| formula | space group | case | functional | remark | result | experimental value |
|---|---|---|---|---|---|---|
| W2SeTe3 | P-3m1 | at 2 GPa | HSE06@PBE | doubtful: the step to a band edge, which was taken from another method's bands, may not hold here | computed electronic band gap 0.81 eV | - |
| InTe | - | sheet | DFT (PBEsol) | - | EA 4.17 eV | - |
| MgCl2 | P42/mnm | - | DFT (r2SCAN) | - | V/N 21.7 Å^3/atom | MgCl2 (P-3m1): volume = 22.68 Å³/atom (diffraction) |
| C15 Au2Pb | - | - | SevenNet-0 (machine-learned potential) | without LO-TO splitting | highest Γ-point phonon frequency 148 cm^-1 | - |